crystal  symmetry  functional  result  lab value
NiHg₄  Im3̄m  r2SCAN  ρ_ph(300 K) along the best-conducting direction (r2SCAN) 15.85 uOhm cm; maximum-to-minimum directional resistivity ratio from the r²SCAN functional 1; Ziman resistivity ρ_e-ph at T = 77 K (r²SCAN) 3.46 uOhm cm; phonon-limited (1/ρ)(dρ/dT) at T = 300 K from r2SCAN 0.34 % per K; r2SCAN Drude scattering time τ at 300 K 22.5 fs; unscreened plasma frequency ω_p from the r²SCAN functional 3.70 eV  -
ilmenite-type NiMnO₃  R3̄  HSE06  computed band gap 3.28 eV  NiMnO3 (rhombohedral, R-3): band gap 2.2 eV (nanostructure, UV-visible absorption)